Calculated properties

## trigonal BiRuTcO₆ (bismuth ruthenium technetium oxide) (P312, no. 149)
r²SCAN results
largest atomic moment: 1.48 μB
magnetisation: 0.00 T

## UMn2C (P4/nmm)
r2SCAN+rVV10 results
largest atomic moment: 3.33 μB
magnetisation: 0.42 T
size of the spin polarisation at Fermi level: 18 %

## CrRuO4 (P-421m)
r2SCAN+U results
largest atomic moment: 2.26 μB
magnetisation: 0.00 T
size of the spin polarisation at Fermi level: 0.0 %

## Chevrel-phase lead molybdenum sulfide
r²SCAN results
remark: the magnetic order is undecided
largest atomic moment: 0.14 μB
magnetisation: 0.06 T
size of the spin polarisation at Fermi level: 11 %
lead of parallel spins over the best other order: 2 meV per magnetic atom

## tetragonal RbFeBr₂F (I4/mmm, no. 139)
r²SCAN results
largest atomic moment: 3.36 μB
magnetisation: 0.00 T
lead of parallel spins over the best other order: -2.6 meV per magnetic atom

## Cs2RuH6Te (Cm)
r²SCAN results
largest atomic moment: 0.47 μB
magnetisation: 0.00 T
lead of parallel spins over the best other order: -28 meV per magnetic atom

## orthorhombic Na₃V₄O₈ (sodium vanadium oxide) (Pmm2, no. 25)
r²SCAN results
largest atomic moment: 1.34 μB
magnetisation: 0.50 T
size of the spin polarisation at Fermi level: 100 %
lead of parallel spins over the best other order: 0.0 meV per magnetic atom

## monoclinic LiMn₅O₈ (lithium manganese oxide) (C2/m, no. 12)
r2SCAN+U results
remark: the magnetic order is undecided
largest atomic moment: 3.96 μB
magnetisation: 0.79 T
lead of parallel spins over the best other order: -4.1 meV per magnetic atom

## VCrFeSb3 (R3c)
r²SCAN results
largest atomic moment: 3.20 μB
magnetisation: 0.00 T
size of the spin polarisation at Fermi level: 0.0 %
lead of parallel spins over the best other order: -9 meV per magnetic atom

## double perovskite barium magnesium rhenium oxide
r²SCAN results
largest atomic moment: 0.46 μB
magnetisation: 0.09 T
lead of parallel spins over the best other order: 11 meV per magnetic atom
experimental value: saturation moment per atom 0.0307 μB (2 K, magnetometry at 7 T along the easy [110] axis)

## monoclinic KNi₂CrF₈ (potassium nickel chromium fluoride) (C2/m, no. 12)
r2SCAN+U+rVV10 results
remark: the magnetic order is undecided
largest atomic moment: 2.40 μB
magnetisation: 0.07 T
lead of parallel spins over the best other order: -4 meV per magnetic atom

## wurtzite manganese monoxide
HSE results
largest atomic moment: 4.02 μB
magnetisation: 0.00 T
lead of parallel spins over the best other order: -167 meV per magnetic atom
experimental value: MnO (rocksalt with rhombohedral distortion below the Neel temperature, Fm-3m): ordered moment 4.892 μB (for Mn)